[r2SCAN meta-GGA] Ag5Ba3, slab model of the (110) surface, about 9 Å thick, with Sr for the outermost Ba: work function = 2.85 eV
[rev-vdW-DF2] monoclinic PtSn4S3Se7 (space group Cm), two-dimensional crystal, 1 layer: electron band mass = 0.44 m_0
[MACE-MPA-0 (machine-learned potential)] trigonal Sn7Ge4Si (space group P3m1), neutral missing germanium atom (site 3 of 4), 36-atom cell, from the pure elements: E_form = 0.86 eV
[r2SCAN meta-GGA] orthorhombic Al7AgCa2 (space group C222): DOS within ~0.4 eV of EF = 0.243 states/eV per atom
[MACE-MPA-0 (machine-learned potential)] Ta3NbP4 (space group Imm2), neutral P vacancy (next to 1 Nb and 5 Ta), 32-atom cell, from the pure elements: E_form = 3.31 eV
[r2SCAN+rVV10] Ni3AgCu4 (space group Pmm2): DOS within ~0.4 eV of EF = 0.793 states/eV per atom, spin polarization around the Fermi energy = -46.03 %, largest on-site spin moment = 0.534 μB
[DFT (PBEsol)] L21 GaNi2Nb: DOS within ~0.2 eV of EF = 0.613 states/eV per atom, avg. Fermi velocity vF = 3.265 10⁵ m/s
[HSE06 hybrid DFT] RuAl2 (space group I4/mmm): calculated largest energy gap near the Fermi level = 0.482 eV, calculated energy gap between occupied and unoccupied states = 0.482 eV [lab value: RuAl2 (Fddd): band gap 0.3 eV (polycrystal, 95% dense, Arrhenius fit of resistivity above 500 K)]
[DFT (PBEsol)] RuWO5 (space group Amm2), (110) surface, 4.0 Å film (remark: doubtful: a missing or small moment may come from starting with too little spin, or none): E_vac − E_VBM = 6.82 eV
[WC] tetragonal AuCsBr3 perovskite(100) surface (space group I4/mmm), 3.8 Å film: E_vac − E_VBM = 5.49 eV
[rVV10] monoclinic Mo3TiS2Se6 (space group Cm), sulfur-site arsenic (next to 3 Mo), 1 in 4: DOS within ~0.4 eV of EF = 0.505 states/eV per atom
[DFT (PBEsol)] tetragonal NbCoGe2 (space group P4/nmm): ΔEf = -0.39 eV per atom
[DFT (PBEsol)] cubic RhRuTi2(110) surface (space group Fm-3m), 10.8 Å film: DOS within ~0.2 eV of EF = 0.697 states/eV per atom
[DFT (PBEsol)] cubic NiCuP (space group F-43m), nickel-site gold, 1 in 8: substitution energy E_sub = 1.51 eV
[PBEsol+D3(BJ)] Na6Ca3Ge3Se2Br16 (space group P1), middle pair (remark: doubtful: it includes the strain energy of another functional's geometry): pair binding energy (negative = bound) = -1.283 eV
[DD-r2SCANH] LiMgN (space group F-43m), neutral N vacancy, 48-atom cell (remark: doubtful): total magnetization of the cell = 0.250 μB, largest on-site spin moment = 0.005 μB